compound, space group, system, measured, theory, remark, result
tetragonal perovskite barium titanate, -, +3% biaxial strain parallel to (100), -, rigid-ion Morse (force field), doubtful, "energy relative to the unstrained cell 13.70 meV/atom; mean in-plane stress, positive in tension 5.474 GPa"
beta-silicon nitride, -, "uniaxially strained by +3% along [0001], zero transverse strain", "unstrained Si3N4 (cubic spinel, Fd-3m): band gap = 4.8 eV (powder, soft X-ray absorption and emission spectroscopy)", GFN1-xTB (tight binding), -, calculated smallest direct gap 5.316 eV
rock-salt tantalum carbide, Fm-3m, -, -, DFT-PBE, without LO-TO splitting, highest zone-center phonon frequency 549 cm-1
HfZrO4, P21/m, +1% uniaxial strain along [100], -, DFT-PBEsol, -, mean electron effective mass 0.85 m_e